PBE+D3 predicts that orthorhombic potassium thioantimonate (space group Cmc2_1) has a volume of 28.1 Å³/atom. Measurements on K3SbS4 (Cmc21) find a volume of 29.12 Å³/atom (diffraction).
vdW-DF3-opt2 predicts that cubic calcium fluoride (space group Fm-3m) has a longitudinal speed of sound of 6.64 km/s, a transverse speed of sound of 3.61 km/s and a Debye temperature of 501 K. In experiments on it, the longitudinal speed of sound is 6.68 km/s (fluorite, isotropic polycrystalline average), the transverse speed of sound is 3760 m/s and the Debye temperature is 479 K (fluorite, calorimetric).
rev-vdW-DF2 predicts that rock-salt KCl (space group Fm-3m) has a lattice constant a of 6.261 Å. In experiments on it, a = 6.294 Å (NaCl type, 298 K).
rVV10 predicts that A15 V3Ge (space group Pm-3n) has an isotropic shear modulus of 51.2 GPa, an isotropic Young's modulus of 141 GPa, an isotropic Poisson's ratio of 0.372, an elastic constant C11 of 258 GPa, an elastic constant C12 of 147 GPa and an elastic constant C13 of 147 GPa. As measured, it has a C11 of 291.4 GPa (A15, single crystal, 298 K) and a C12 of 104.2 GPa (single crystal, 300 K, ultrasonic pulse technique).
r²SCAN+D3 gives pyrite-type ruthenium disulfide a formation energy of -0.75 eV/atom. Measurements on it find a formation enthalpy of -48.1 kcal/mol (298 K).
r²SCANh predicts that monoclinic Cu2GeS3 (space group Cc) has a calculated band gap of 1.17 eV. Experimentally, Cu2GeS3 (Cc) has a band gap of 1.59 eV (exciton photoluminescence).
rev-vdW-DF2 gives hcp thulium (space group P6_3/mmc) a longitudinal speed of sound of 3.07 km/s, a transverse speed of sound of 1.82 km/s and a Debye temperature of 195 K. In experiments on it, the longitudinal speed of sound is 3.02 km/s, the transverse speed of sound is 1.809 km/s (293 K) and the Debye temperature is 200 K.
HSE06+D3 predicts that defect chalcopyrite zinc gallium selenide has a volume of 23.1 Å³/atom.